First-principles data

At the DFT-PBE level, ordered FeGe$_{0.5}$Si$_{0.5}$ (001) (P2$_{1}$) (4.6 Å film) shows a mean nearest-neighbour distance of 2.346 Å, a z$_{max}$ − z$_{min}$ of the slab's atomic positions of 3.326 Å and a closest atom–atom distance of 2.286 Å.
At the HSE06@PBE level, a neutral Ga-on-Al antisite defect (GaAl) (next to 2 As and 2 P) in GaAl$_{3}$PSbAs$_{2}$ (Amm2) (32-atom cell) shows a computed width of the largest electronic gap close to E$_{F}$ of 1.058 eV and a computed energy gap between occupied and unoccupied states of 1.058 eV.
According to vdW-DF-cx, the (11-20) surface of nickeline (NiAs) (P63/mmc) (3.6 Å film) has a N(E) within ~0.4 eV of E$_{F}$ of 0.550 states/eV per atom.
According to DFT (LDA), a neutral Nb vacancy (VNb) in TaNbS$_{3}$Se (P3m1) (24-atom cell) has a N(E) within ~0.4 eV of E$_{F}$ of 0.616 states/eV per atom.
According to HSE06@PBE, a neutral S vacancy (VS) (site 2 of 3) in a sheet of WSSe (27-atom cell) (remark: doubtful) has an EA of 4.02 eV.
According to AM05, Cr$_{2}$TiS$_{4}$ (001) (C2/m) (5.3 Å film) has a N(E) within ~0.2 eV of E$_{F}$ of 0.799 states/eV per atom, a spin polarization near the Fermi level of 26.72 % and a highest spin magnetic moment among all atomic sites of 1.476 μ_B.
At the DFT (LDA) level, orthorhombic molybdenum digermanide (001) (12.8 Å film) (remark: doubtful: it includes the strain energy of another functional's geometry) shows a specific surface energy of 2.59 J/m^2.
According to DFT-PBEsol, BaLiTeF (100) (P4/nmm) (8.9 Å film) has an IP of 3.92 eV.
According to DFT-PBE, the neutral Y self-interstitial (Y$_\text{i}$) in A-type yttrium oxide (P-3m1) (30-atom cell) (remark: doubtful) has a net spin magnetisation per cell of 0.123 μ_B and a highest spin magnetic moment among all atomic sites of 0.049 μ_B.
According to DFT-PBEsol, a neutral Hf vacancy (VHf) (site 2 of 2) in ordered Hf$_{0.75}$Zr$_{0.25}$O$_{2}$ (I-42m) (24-atom cell) has an average outward breathing displacement of the defect's nearest neighbours of 0.134 Å and a max. displacement of host atoms of 0.174 Å.
At the HSE06@PBE level, WMoTe4 (Pmmn) shows a computed band-gap energy of 1.14 eV.
According to vdW-DF-cx, a (111) film of TiPt3 (about 9 Å thick, with Ni for the outermost Pt) has a N(E) within ~0.2 eV of E$_{F}$ of 0.684 states/eV per atom.
According to SevenNet-0 (machine-learned potential), In$_{2}$AlGaMg$_{2}$O$_{8}$ (Pm) has a S-wave velocity of the polycrystalline material of 3.303 km/s and a Θ$_{D}$ (elastic) of 484.6 K.
At the r2SCAN+D3(BJ) level, a neutral Se vacancy (site 1 of 2) in gamma-InSe (R3m) (28-atom cell, Se-rich) shows an E$_{form}$ of 2.63 eV.
According to HSE06@PBE, the (100) surface of stishovite (SiO2) (P42/mnm) (6.3 Å film) has a computed band-gap energy of 6.61 eV. Measurements on bulk SiO2 (P42/mnm) find an optical gap of 8.75 eV (single crystal, 290 K, optical absorption threshold).
According to r2SCAN+rVV10, a 2D sheet of antimony selenide (Pnma) (1 layer) has a computed band-gap energy of 1.03 eV. Experiment gives bulk Sb2Se3 (orthorhombic, Pnma) a band gap of 1.2 eV (0 K, approximate).
According to DFT-PBE, CoNi$_{2}$Al$_{3}$ (010) (Cmmm) (18.4 Å film) has a specific surface energy of 1.58 J/m^2.
According to DFT-PBE, BaMg4Si3 (P4/mmm) has a N(E) within ~0.4 eV of E$_{F}$ of 0.180 states/eV per atom.
According to PBE+D3(BJ), O substituting for P in Ca2P (R-3m) (under -1% of biaxial strain in the (0001) plane, 8.33% O) has a N(E) within ~0.4 eV of E$_{F}$ of 0.517 states/eV per atom.
At the DFT-r2SCAN level, a neutral Zn vacancy in Mg3Zn2O5 (R-3m) (40-atom cell, from the pure elements) (remark: doubtful: it includes the strain energy of another functional's geometry) shows an E$_{form}$ of 5.98 eV.
According to DFT-PBE, P substituting for Si in PbSi2C3 (Imm2) (1 in 10) has a unit-cell parameter a of 3.250 Å, a b-axis length of 9.948 Å, a unit-cell parameter c of 4.695 Å, a doped-site bond distance d$_{avg}$, averaged over the 4 nearest neighbours of 1.838 Å and a per-atom volume change ΔV/V$_{0}$ of -0.441 %.
At the RPBE+D3 level, CdMgZn$_{2}$O$_{4}$ (Amm2) shows a hole effective mass m$_{h}$* harmonically averaged over directions of 0.574 m0.
At the DFT-r2SCAN level, Ge$_{5}$Si (010) (Imm2) (18.2 Å film, hydrogen-capped) shows a computed band-gap energy of 0.87 eV.
At the DFT-PBE level, Mg$_{2}$HgZnTe$_{4}$ (11-20) (R3m) (6.9 Å film) shows a specific surface energy of 0.24 J/m^2.